formula  space group  system  experimental value  functional  result
RhCuIn2  P4/mmm  -  -  GGA-PBEsol  elastic constant C13 126.1 GPa; elastic constant C33 150.0 GPa; elastic constant C44 61.19 GPa; Drude plasma energy (mean over directions) 5.670 eV; Drude plasma energy (in the basal plane) 5.300 eV; Drude plasma energy (along c) 6.344 eV
IrCu  P-6m2  -  -  r²SCAN  elastic constant C13 154.9 GPa; elastic constant C33 384.6 GPa; elastic constant C44 59.91 GPa; Drude plasma energy (mean over directions) 6.097 eV; Drude plasma energy (in the basal plane) 6.856 eV; Drude plasma energy (along c) 4.184 eV
GaBNP  P3m1  biaxially strained by +1.5% in the (0001) plane  -  GGA-PBEsol  elastic constant C13 43.50 GPa; elastic constant C33 418.4 GPa; elastic constant C44 83.69 GPa; energy relative to the unstrained cell 6.438 meV/atom; mean in-plane stress, positive in tension 5.932 GPa; Poisson's ratio (Hill average) 0.195
Mo2AsSb  P-6m2  -  -  r²SCAN  elastic constant C13 139.1 GPa; elastic constant C33 355.1 GPa; elastic constant C44 142.4 GPa; Poisson's ratio (Hill average) 0.261; longitudinal speed of sound in a polycrystal 5.774 km/s; transverse speed of sound in a polycrystal 3.283 km/s
HgZn2SSe2  I-4m2  -  -  GGA-PBE  elastic constant C13 46.45 GPa; elastic constant C33 75.74 GPa; elastic constant C44 30.54 GPa; Poisson's ratio (Hill average) 0.321; longitudinal speed of sound in a polycrystal 3.810 km/s; transverse speed of sound in a polycrystal 1.956 km/s
Al2AsSb  P-4m2  biaxially strained by +1.5% in the (001) plane  -  GGA-PBEsol  elastic constant C13 43.72 GPa; elastic constant C33 83.08 GPa; elastic constant C44 42.81 GPa; energy relative to the unstrained cell 3.245 meV/atom; mean in-plane stress, positive in tension 1.321 GPa; Poisson's ratio (Hill average) 0.259
w-BN  -  -  Knoop hardness 3400 kgf/mm² (wurtzite), longitudinal speed of sound 16000 m/s, or 16 km/s (wurtzite, orientational average, inelastic X-ray scattering); BN (cubic, F-43m): Poisson's ratio 0.12  GGA-PBE  elastic constant C13 58.71 GPa; elastic constant C33 1015 GPa; elastic constant C44 330.7 GPa; Poisson's ratio (Hill average) 0.118; Vickers hardness (empirical estimate) 57.86 GPa; longitudinal speed of sound in a polycrystal 16.01 km/s
wurtzite CdSe  -  -  C13 38.9 GPa, C33 84.5 GPa (at room temperature, on a single crystal), C44 13.17 GPa (hexagonal, single crystal, constant electric field), Poisson's ratio 0.38 (polycrystal, 295 K, from pulse-echo speeds of sound), longitudinal speed of sound 3.57 km/s (single crystal, low temperature, resonant Brillouin scattering), transverse speed of sound 1.54 km/s (300 K)  GGA-PBEsol  elastic constant C13 38.03 GPa; elastic constant C33 82.38 GPa; elastic constant C44 12.69 GPa; Poisson's ratio (Hill average) 0.370; longitudinal speed of sound in a polycrystal 3.576 km/s; transverse speed of sound in a polycrystal 1.623 km/s
tetragonal GeO2  -  at 3 GPa  GeO2 (P42/mnm) at ambient pressure: C13 187.4 GPa (single crystal, ultrasonics), C44 161.5 GPa (single crystal, ultrasonics); GeO2 (rutile structure, P42/mnm) at ambient pressure: C33 599.4 GPa (298 K); GeO2 (rutile, P42/mnm) at ambient pressure: longitudinal speed of sound 8.56 km/s (298 K), transverse speed of sound 4.9 km/s (298 K); GeO2 (tetragonal, P42/mnm) at ambient pressure: Poisson's ratio 0.26 (isotropic average)  GGA-PBEsol  elastic constant C13 178.2 GPa; elastic constant C33 551.4 GPa; elastic constant C44 145.9 GPa; Poisson's ratio (Hill average) 0.270; longitudinal speed of sound in a polycrystal 8.249 km/s; transverse speed of sound in a polycrystal 4.628 km/s
Al2AsP  R-3m  -  -  GGA-PBE  elastic constant C13 59.62 GPa; elastic constant C33 151.0 GPa; elastic constant C44 56.20 GPa; Poisson's ratio (Hill average) 0.265; longitudinal speed of sound in a polycrystal 6.461 km/s; transverse speed of sound in a polycrystal 3.656 km/s
AlB2-type NbB2  -  -  -  GGA-PBEsol  elastic constant C13 196.2 GPa; elastic constant C33 463.4 GPa; elastic constant C44 240.0 GPa; Poisson's ratio (Hill average) 0.208; longitudinal speed of sound in a polycrystal 9.249 km/s; transverse speed of sound in a polycrystal 5.618 km/s
SrSi2  R-3m  -  -  r²SCAN  elastic constant C13 21.58 GPa; elastic constant C33 140.5 GPa; elastic constant C44 42.91 GPa; Drude plasma energy (mean over directions) 1.873 eV; Drude plasma energy (along c) 2.324 eV; resistivity times mean free path, ρλ (mean over directions) 62.28 10⁻¹⁶ Ω m²
ZrMoSi2  R-3m  at the lattice parameters of ZrTaSi2  -  r²SCAN  elastic constant C13 99.40 GPa; elastic constant C33 158.2 GPa; elastic constant C44 82.40 GPa; Drude plasma energy (mean over directions) 3.487 eV; Drude plasma energy (in the basal plane) 3.943 eV; Drude plasma energy (along c) 2.320 eV
CsAu3S2  P-3m1  -  -  GGA-PBEsol  elastic constant C13 8.82 GPa; elastic constant C33 10.60 GPa; elastic constant C44 7.68 GPa; Poisson's ratio (Hill average) 0.297; longitudinal speed of sound in a polycrystal 1.582 km/s; transverse speed of sound in a polycrystal 0.850 km/s
TiH2  I4/mmm  at the lattice parameters of HfH2  -  GGA-PBEsol  elastic constant C13 28.25 GPa; elastic constant C33 115.8 GPa; elastic constant C44 31.08 GPa; Poisson's ratio (Hill average) 0.249; longitudinal speed of sound in a polycrystal 5.898 km/s; transverse speed of sound in a polycrystal 3.410 km/s
NbMo2  I4/mmm  -  -  GGA-PBEsol  elastic constant C13 154.0 GPa; elastic constant C33 422.8 GPa; elastic constant C44 86.36 GPa; Drude plasma energy (mean over directions) 7.457 eV; Drude plasma energy (in the basal plane) 7.698 eV; Drude plasma energy (along c) 6.950 eV